Within r2SCAN+D3(BJ), C14H14F2N2OZn (P-1) is found to have a V/N of 9 A^3/atom. Measurements on InSe (P-6m2) find a = 4.005, c = 16.64 Å (X-ray diffraction). Measurements on InSe (phase not stated) find a density of 5560 kg/m³. ε-InSe was studied in r2SCAN+D3(BJ), where its mass density equals 5.443 g/cm³, its mean distance to the closest neighbouring atom equals 2.643 Å, its a equals 4.023 Å, its c equals 16.88 Å and its min. NN distance for In equals 2.643 Å. ordered In0.875Al0.125Sb (Amm2, orthorhombic) ([010] axis strained uniaxially by -1%) was studied in r²SCAN, where its calculated bandgap equals 0.2 eV. Within r²SCAN, WRe4Al (F-43m) is found to have a polycrystalline Poisson's ratio ν (Hill average) of 0.403, a longitudinal sound velocity v_l (polycrystalline) of 4.742 km s⁻¹, a transverse wave speed c_T in a polycrystalline solid of 1.913 km s⁻¹ and a Debye temperature from elastic wave velocities of 257.4 K.